cubic SnPtGe (space group F-43m, No. 216) was studied in AM05, where its cell volume per atom equals 20.5 Å^3/atom. Within HSE06+D3(BJ), tetragonal antiperovskite Li2HOCl is found to have a cell volume per atom of 10.7 Å^3/atom. rhombohedral Mg2Cd5STe6 (space group R3m, No. 160) (biaxially strained by +1.2% in the (0001) plane) was studied in PBEsol, where its cell volume per atom equals 32.9 Å^3/atom. InGaSSe (space group Cm) (-1.5% biaxial strain in the (001) plane) was studied in rev-vdW-DF2, where its cell volume per atom equals 23.8 Å^3/atom. tetragonal La2Ni4ZnGe3 (space group P-4m2, No. 115) was studied in HSE06, where its cell volume per atom equals 17.0 Å^3/atom. YInCO (space group P63mc) was studied in LDA, where its cell volume per atom equals 15.0 Å^3/atom. Within SCAN, AgAuAl2O4 (space group P-6m2) (at 10 GPa) is found to have a cell volume per atom of 10.4 Å^3/atom. orthorhombic AlBN2 (space group Pmn2_1, No. 31) was studied in r2SCAN, where its cell volume per atom equals 8.0 Å^3/atom. Within PBEsol, trigonal Rb2LiIrI6 (space group P-3m1, No. 164) is found to have a cell volume per atom of 37.4 Å^3/atom. tetragonal Sc2AuIn (space group P4/mmm, No. 123) (at 2 gigapascals) was studied in HISS, where its cell volume per atom equals 20.5 Å^3/atom. rhombohedral Mg4S2SeTe (space group R3m, No. 160) was studied in r2SCAN, where its cell volume per atom equals 26.1 Å^3/atom. Within HSE06, orthorhombic In2Ga2AlSb5 (space group Imm2, No. 44) is found to have a cell volume per atom of 31.3 Å^3/atom. rhombohedral PbCd4SeTe4 (space group R3m, No. 160) was studied in r2SCAN, where its cell volume per atom equals 36.0 Å^3/atom. Within PET-MAD-S 1.6 (machine-learned potential), orthorhombic Hf2ZrTiN4 (space group Cmmm, No. 65) is found to have a cell volume per atom of 11.3 Å^3/atom. Within PBEsol, tetragonal K2HgSiSe4 (space group I-42m, No. 121) (+2.4% uniaxial deformation along [001]) is found to have a cell volume per atom of 27.0 Å^3/atom. rhombohedral InGa3P3As (space group R3m, No. 160) was studied in MACE-MPA-0 (machine-learned potential), where its cell volume per atom equals 23.0 Å^3/atom. HfZr2SiO8 (space group I-42m) (at 5 GPa) was studied in CAM-B3LYP, where its cell volume per atom equals 10.5 Å^3/atom. Within r2SCAN, monoclinic Sn2Si3C3 (space group Pm, No. 6) is found to have a cell volume per atom of 15.1 Å^3/atom. Within r2SCAN, trigonal CoAuSn2 (space group P-3m1, No. 164) is found to have a cell volume per atom of 19.3 Å^3/atom. Within EAM (force field), monoclinic Cu2Au2Ag (space group C2/c, No. 15) is found to have a cell volume per atom of 15.1 Å^3/atom. hexagonal SrAu3Ga2 (space group P6/mmm, No. 191) was studied in MS1, where its cell volume per atom equals 20.2 Å^3/atom. cubic NbIrCuAl (space group F-43m, No. 216) was studied in r²SCAN-L, where its cell volume per atom equals 14.7 Å^3/atom. Within vdW-DF3-opt1, Y2ScInN4 (space group P4/mmm) (+3% biaxial strain in the (001) plane) is found to have a cell volume per atom of 13.9 Å^3/atom. Within PBEsol, hexagonal MoSiB4 (space group P6/mmm, No. 191) is found to have a cell volume per atom of 8.8 Å^3/atom. Experimentally, CaCO3 (R-3c) at ambient pressure has a volume of 12.27 Å³/atom (diffraction). calcite calcium carbonate (space group R-3c, No. 167) (at 2.5 gigapascals) was studied in LDA, where its cell volume per atom equals 11.3 Å^3/atom. orthorhombic In2Ga2P3As (space group Cmm2, No. 35) was studied in PBEsol, where its cell volume per atom equals 23.3 Å^3/atom. Experiment gives WRh3 (P63/mmc) a volume of 14.00 Å³/atom (diffraction). Within SOGGA, hexagonal WRh3 (space group P6_3/mmc, No. 194) is found to have a cell volume per atom of 13.7 Å^3/atom. In experiments on SiS2 (I-42d), the volume is 21.34 Å³/atom (diffraction). tetragonal silicon(IV) sulfide was studied in PBEsol, where its cell volume per atom equals 21.7 Å^3/atom. Within PET-OMat-S (machine-learned potential), monoclinic Si3C (space group C2/m, No. 12) is found to have a cell volume per atom of 15.1 Å^3/atom. cubic NaBaHgSb (space group F-43m, No. 216) was studied in PET-OMAD-S (machine-learned potential), where its cell volume per atom equals 31.1 Å^3/atom. tetragonal BiTeO (space group I4/mmm, No. 139) was studied in PET-OMAD-S (machine-learned potential), where its cell volume per atom equals 23.3 Å^3/atom. In the lab, CuGaS2 (I-42d) shows a volume of 18.75 Å³/atom (diffraction). chalcopyrite copper thiogallate was studied in LDA, where its cell volume per atom equals 17.9 Å^3/atom.